[PBE] strontium magnesium vanadium oxide (SrMgVO4) (I4mm, No. 107), at 5 GPa: calculated VBM–CBM gap = 0.00 eV
[revPBE] GaBNSb (Pmm2, No. 25), at 6 GPa: calculated VBM–CBM gap = 0.00 eV
[HSE06@PBE] ordered Ge1.5Si1.5N4 (C2, No. 5), (001) in-plane biaxial strain of -3%: calculated VBM–CBM gap = 4.60 eV
[HSE06] scandium niobate (P-4m2, No. 115): calculated VBM–CBM gap = 3.33 eV [measured: ScNbO4 (monoclinic wolframite-type, P2/c): band gap 4.8 eV (powder, UV-vis diffuse reflectance)]
[GW (G₀W₀@PBE)] half-Heusler TiNiSi, (110) in-plane biaxial strain of -3.6%: calculated VBM–CBM gap = 0.92 eV
[GW (G₀W₀@PBE)] HfSnSe4 (P-3m1): calculated VBM–CBM gap = 0.91 eV
[revPBE] W3MoS7Se (P3m1): calculated VBM–CBM gap = 0.57 eV
[HSE06@PBE] PbYGaO4 (I4mm): calculated VBM–CBM gap = 2.44 eV
[rev-vdW-DF2] Ge2V2O5 (P-3m1, No. 164): calculated VBM–CBM gap = 0.00 eV
[PBEsol] GaAlO3 (R3): calculated VBM–CBM gap = 3.91 eV [measured: GaAlO3 (alloy, R-3c): band gap 6.45 eV (film, XPS energy-loss onset)]
[PBE] strontium calcium copper selenide (SrCaCu2Se4) (P4/mmm, No. 123): calculated VBM–CBM gap = 0.00 eV
[r²SCAN] Y2Mn2O7 (Fd-3m), no spin: calculated VBM–CBM gap = 0.00 eV
[GW (G₀W₀@PBE)] ordered Mg0.75Zn0.25O (C2/m, No. 12): calculated VBM–CBM gap = 5.46 eV
[PBE0] cadmium tin oxide (CdSn2O5) (Cmcm, No. 63): calculated VBM–CBM gap = 2.47 eV
[PBEsol] zirconium orthosilicate (Imm2, No. 44), in the unit cell of GeSiO4: calculated VBM–CBM gap = 4.45 eV [measured: unstrained ZrSiO4 (phase not stated): band gap 6.5 eV]
[PBE] LaSnAlTiO6 (F-43m, No. 216), uniaxial strain ∥ [111]: +1% (remark: doubtful: the cell's symmetry or starting geometry may have kept it from a lower structure): calculated VBM–CBM gap = 2.01 eV
[HSEsol] ordered Ge2.5Sn0.5N4 (Pm, No. 6): calculated VBM–CBM gap = 2.63 eV
[AM05] CdZn3S2Te2 (Cmm2, No. 35), uniaxial strain ∥ [001]: +1.5%: calculated VBM–CBM gap = 0.71 eV
[HSE06@PBE] stishovite (silicon dioxide), uniaxially strained by +3% along [100], zero transverse strain: calculated VBM–CBM gap = 7.11 eV [measured: unstrained SiO2 (P42/mnm): optical gap 8.75 eV (single crystal, 290 K, optical absorption threshold)]
[HSE06] hafnium zirconium titanium selenide (HfZrTi2Se8) (P422, No. 89): calculated VBM–CBM gap = 0.50 eV
[r²SCAN] lanthanum ruthenium silicide (LaRu3Si2) (P6/mmm, No. 191), at 4 GPa (remark: doubtful: it relaxed to a cell whose proportions differ from the given one's by over 8%): calculated VBM–CBM gap = 0.00 eV [measured: LaRu3Si2 (phase not stated) at ambient pressure: band gap 0 eV (a metal, no gap)]
[HSE06] Hf2ZrS3Se3, sheet: calculated VBM–CBM gap = 1.49 eV
[PBE] cubic lanthana (Ia-3, No. 206): calculated VBM–CBM gap = 3.51 eV [measured: La2O3 (C-form, Ia-3): optical gap 5.6 eV (film, onset of strong absorption, UV absorption edge)]
[mBJ] Ta3SbO10 (Pm, No. 6): calculated VBM–CBM gap = 2.14 eV